## ordered Cd0.75Zn0.25Te in #38, -1.5% uniaxial deformation along [100]
PBE0-1/3 results
lowest optical phonon at the zone centre (negative if imaginary): 31.87 cm⁻¹

## barium hafnium sulfide BaHfS3 in #167
SCAN+rVV10 results
volume: 24.2 Å³/atom

## strontium lanthanum niobium oxide Sr2LaNbO6 in #87
SevenNet-l3i5 (machine-learned potential) results
volume: 15.6 Å³/atom

## TiIrCoGe in I-4m2
r2SCAN meta-GGA results
volume: 13.3 Å³/atom

## cadmium zinc lead oxide CdZnPbO4 in #74
r2SCAN meta-GGA results
energy of formation: -1.21 eV/atom

## Cu2Sb-type AlMnGe, +1% uniaxial deformation along [001]
DFT (PBEsol) results
volume: 14.5 Å³/atom
experiment: unstrained AlMnGe (P4/nmm): volume 15.15 Å³/atom (diffraction)

## sodium lithium rhodium hydride Na2LiRhH6 in #225
r²SCAN+D3(BJ)-ATM results
mean electron mass: 0.68 m_e

## β-TaNO, (001) biaxial strain, ε = +1%
r2SCAN meta-GGA results
remark: without LO-TO splitting
top optical phonon: 826 cm-1
experiment: unstrained TaNO (P21/c): highest zone-centre phonon 835 cm⁻¹ (powder, Raman at ambient conditions)

## strontium copper bismuth fluoride SrCuBiF in #129
r2SCAN meta-GGA results
remark: without LO-TO splitting
top optical phonon: 299 cm-1

## ordered Cd0.25Hg0.75F2 in #6
r2SCAN meta-GGA results
mean electronic relative permittivity: 3.520
long-wavelength refractive index (mean over directions): 1.876

## Ga3Al2P3Se3 in #6
HSE06 hybrid DFT results
energy of formation: -0.70 eV/atom

## ordered KLiS0.5Te0.5 in #99
r2SCAN meta-GGA results
volume: 25.7 Å³/atom

## ordered Si0.5Ge0.5N in #31
r²SCAN+D3(BJ) results
hole mass (harmonic mean over directions): 0.370 m_e
highest zone-centre vibration of the computed cell: 994.9 cm⁻¹
energy of mixing from SiN and GeN in the Pnnm structure: -17.31 meV/atom

## AlB2-type TiB2 in P6/mmm
DFT-LDA results
volume: 8.3 Å³/atom
experiment: volume 8.59 Å³/atom (diffraction)

## cadmium mercury zinc selenide Cd3Hg2Zn2Se7 in #160
r2SCAN meta-GGA results
mean lattice thermal conductivity at 300 K: 1.121 W/(m K)
lattice thermal conductivity across the c axis at 300 K: 1.318 W/(m K)
lattice thermal conductivity along the c axis at 300 K: 0.728 W/(m K)
mean lattice thermal conductivity at 300 K with a single isotope of each element: 1.132 W/(m K)

## Ga2CuAgS2Te2 in #5
HSE06 hybrid DFT results
computed smallest direct gap: 1.378 eV
hole mass (harmonic mean over directions): 0.282 m_e

## potassium chloride KCl2 in #139
DD-RSH-CAM results
computed smallest direct gap: 6.982 eV

## barium magnesium arsenide BaMg8As6 in #148
DFT-LDA results
remark: doubtful: it includes the strain energy of another functional's geometry
energy of formation: -0.71 eV/atom

## Ta4Au in Fmmm, -2% biaxial strain in the (010) plane
r²SCAN+SOC results
computed band gap: 0.00 eV

## Pb4SSe2Te in P2/m, +0.8% biaxial strain in the (001) plane
DFT (PBEsol) results
lowest optical phonon at the zone centre (negative if imaginary): -29.91 cm⁻¹

## Sc3Ir2Ni intermetallic in #65
DFT (PBEsol) results
lowest optical phonon at the zone centre (negative if imaginary): 77.08 cm⁻¹
electron-phonon coupling constant λ: 0.142
electrons' mean free path at 300 K: 19.99 nm

## Ta2W5 intermetallic in #139
HISS results
computed band gap: 0.00 eV

## tantalum molybdenum tungsten nitride TaMo2WN4 in #38
SCAN results
remark: doubtful: it includes the strain energy of another functional's geometry
energy of mixing from Mo3WN4 and Ta3WN4 in the P-6m2 structure: -8.355 meV/atom

## GaAl2BN4 in P3m1
r²SCAN50 results
computed smallest direct gap: 7.799 eV